{"formula": "La3O", "sg": "P6_322", "xc": "DFT (PBEsol)", "volume per atom [Å³/atom]": 26}
{"formula": "MnN2Se2", "sg": "P-3m1", "case": "+3% isotropic strain within the (0001) plane", "xc": "rev-vdW-DF2", "volume per atom [Å³/atom]": 21}
{"formula": "RhSn", "sg": "Pm-3m", "xc": "PET-MAD-S 1.6 (machine-learned potential)", "volume per atom [Å³/atom]": 17, "experiment": "RhSn (P213): volume 16.92 Å³/atom (diffraction)"}
{"formula": "Rh3Au", "sg": "Pm-3m", "xc": "MACE-MPA-0 (machine-learned potential)", "volume per atom [Å³/atom]": 15}